At the BEEF-vdW level, L12 YPd₃ shows a net magnetic moment of 0.00 μB per atom. At the BLYP level, orthorhombic CaZrO3 (space group Pnma) shows a lattice constant a of 5.849 Å, a lattice constant b of 8.141 Å and a lattice constant c of 5.662 Å. Measurements on CaZrO3 (Pnma) find a = 4.02 Å (perovskite, pseudocubic cell, on the paper's own axes). At the LAK level, SrIn2As2 (space group P63/mmc) shows a bulk modulus of 48 GPa. According to MS2, Y₃Ga₅O₁₂ (space group Ia3̄d, no. 230) has a lattice constant a of 12.296 Å. In experiments on it, a = 12.27 Å (garnet). According to r2SCAN+D4, antifluorite Na₂O has a volume of 13.8 Å³ per atom. As measured, Na2O (Fm-3m) has a volume of 14.25 Å³/atom (diffraction). At the B3LYP level, EuCdGeS₄ (space group Ama2, no. 40) shows a calculated least direct gap of 2.53 eV. As measured, it has a band gap of 2.5 eV. According to PBE+D3, RbAuCl₄ (space group C2/c, no. 15) has a volume of 29.1 Å³ per atom. When RbAuCl4 (C2/c) is measured, the volume is 29.33 Å³/atom (diffraction). According to OFR2, TlBiS2 (space group R-3m) has a calculated least direct gap of 0.44 eV. Experiment gives it a band gap of 0.4 eV. According to HSE06, corrected for spin-orbit coupling, cubic vacancy-ordered double perovskite Rb₂TeI₆ has a formation energy of -0.82 eV per atom. According to rVV10, chalcopyrite CuGaSe₂ has a volume of 23.1 Å³ per atom. When it is measured, the volume is 21.76 Å³/atom (293 K, diffraction). At the RPBE level, ZrGeO4 (space group I41/a) shows a bulk modulus of 184 GPa. Measurements on it find a bulk modulus of 238 GPa. At the PBE level, L12 CrPt3 (space group Pm-3m) shows a volume of 15.0 Å³ per atom. As measured, CrPt3 (Pm-3m) has a volume of 14.52 Å³/atom (diffraction). According to revPBE+D3, rock-salt BaSe has an electronic permittivity of 5.24. In the lab, it shows an electronic permittivity of 4.97 (rock-salt). According to B3LYP, cubic GaP has a bulk modulus of 78 GPa. As measured, GaP (F-43m) has a bulk modulus of 87.4 GPa (zincblende, EXAFS). According to PBE+D3, rutile-type FeF₂ (remark: D3 may have made this false) has a volume of 12.2 Å³ per atom. Experimentally, it has a volume of 12.17 Å³/atom (diffraction). According to BEEF-vdW, D03 Fe₃Ga (space group Fm3̄m, no. 225) has a net magnetic moment of 1.69 μB per atom.